Simulation summary

We ran r2SCAN+rVV10 on the (40-1) surface of In3Te2Se2 (space group C2/m) and found that its work function Φ is 4.55 eV.

When La2O (space group R-3m) is calculated with r2SCAN, intrinsic part, bands filled at 300 K (remark: without its moments), the r2SCAN SHC is -54 ħ/e S/cm and the unconventional spin Hall conductivity (r²SCAN, spin polarisation along the spin flow) is 26 ħ/e S/cm.

We ran Boltzmann equation in r2SCAN+U on orthorhombic manganese orthotitanate (space group Pnma) (remark: without scattering by spins) and found that its lattice thermal conductivity anisotropy κ_max/κ_min at room temperature (r2SCAN+U, BTE) is 1.99, its κ_lat along the lowest-conductivity axis (T = 300 K, BTE, r²SCAN+U) is 1.38 W m⁻¹ K⁻¹ and its average lattice thermal conductivity at room temperature (r2SCAN+U) is 2.23 W m⁻¹ K⁻¹.

When GeSi3 (space group P-4m2) is calculated with hybrid DFT (HSE06), the computed VBM–CBM gap is 0.91 eV.

When LaTaON2 (space group Fmmm) is calculated with r2SCANh, the computed minimum direct band gap is 1.65 eV, the bandgap calculated with spin–orbit coupling (SOC) is 1.60 eV, the crystal density is 9.25 g cm⁻³ and the energy relative to competing phases is 52 meV atom⁻¹. When LaTaON2 (alloy, Imma) is measured, the band gap is 2.0 eV (optical measurement). When LaTaON2 (perovskite) is measured, the optical gap is 2.0 eV (powder, 298 K, diffuse reflectance onset).

We ran G₀W₀@r2SCAN on orthorhombic Zr3O3N2 (space group Cmcm) (start: r²SCAN) and found that its smallest direct energy gap from single-shot GW with r²SCAN orbitals and eigenvalues is 4.54 eV and its energy of the minimum direct gap above Eg in r²SCAN-based G₀W₀ is 0.18 eV.

When orthorhombic BaSbTe3 (space group P212121) is calculated with DFT (r2SCAN), the crystal density is 5.78 g cm⁻³, the energy relative to competing phases is -16 meV atom⁻¹ and the cohesive energy Ec is 3.21 eV/atom.

We ran DFT (PBEsol) on orthorhombic Sc6SbSe4 (space group Cmcm) and found that its bulk modulus B is 86 GPa.